With DFT-r2SCAN, we obtain for LaFeOsSi2 [I-4m2] a B_0 of 126 GPa.

Calculations on HfGe [Pnma] with DFT-r2SCAN yield a B_0 of 136 GPa.

With r2SCAN+rVV10, we obtain for KBiTe2 [Fd-3m] a B_0 of 32 GPa.

Calculations on Ti9W2O24 [C2] with r2SCAN+rVV10 yield a B_0 of 129 GPa.

Calculations on Ga10Ni17Ba3 [R-3m] with DFT-r2SCAN yield a B_0 of 101 GPa.

Calculations on Sc4Ca3O9 [C2/m] with DFT-PBEsol yield a B_0 of 151 GPa.

With DFT-r2SCAN, we obtain for Pt3ZnO7 [R-3] a B_0 of 108 GPa.

With r2SCAN+rVV10, we obtain for TiPbO4 [P2/c] a B_0 of 178 GPa.

Calculations on VScO4 [Cmcm] with DFT-r2SCAN yield a B_0 of 91 GPa. When VScO4 (zircon, I41/amd) is measured, the bulk modulus is 178 GPa (300 K, high-pressure powder XRD).

Calculations on AlScSF4 [P4/mmm] with DFT-r2SCAN yield a B_0 of 117 GPa.

With DFT-r2SCAN, we obtain for Ce3ZrO8 [Pm-3m] a B_0 of 206 GPa.

Calculations on double perovskite MoLa2LiO6 with r2SCAN+U yield a B_0 of 102 GPa.

Calculations on hexagonal ZrO [P-62m] with DFT-PBEsol yield a B_0 of 215 GPa.

With DFT (LDA), we obtain for ZnCu2Ca2SrSi3 [Cmcm] a B_0 of 70 GPa.

Calculations on ZnAgSc2 [P4/mmm] with DFT-r2SCAN yield a B_0 of 85 GPa.

Calculations on HfTi2O6 [Pbcn] with r2SCAN+U yield a B_0 of 155 GPa.

Calculations on Sn5O8 [Pca21] with r2SCAN+rVV10 yield a B_0 of 63 GPa.

Calculations on Hf3AlC2 [R-3m] with DFT-r2SCAN yield a B_0 of 165 GPa.

Calculations on Co4(HPO2Cl)(H2PO2)3Cl4·4H2O [P1] with r2SCAN+U+rVV10 yield a B_0 of 18 GPa.

Calculations on Ni4EuNd [F-43m] with DFT-r2SCAN yield a B_0 of 109 GPa.

With r2SCAN+rVV10, we obtain for LaNd6BiO12 [R-3] a B_0 of 130 GPa.

With DFT-r2SCAN, we obtain for Pt2NiCo5 [P2/m] a B_0 of 219 GPa.

With DFT-r2SCAN, we obtain for OsIr [P4/mmm] a B_0 of 401 GPa.

With r2SCAN+rVV10, we obtain for YLa2CsTe4 [R-3m] a B_0 of 41 GPa.